How well do first-principles methods describe CaCu3Ir4O12 (Im-3)?

Lattice constant a
- calculated, r2SCAN: 7.445 Å
- experiment: 7.474 Å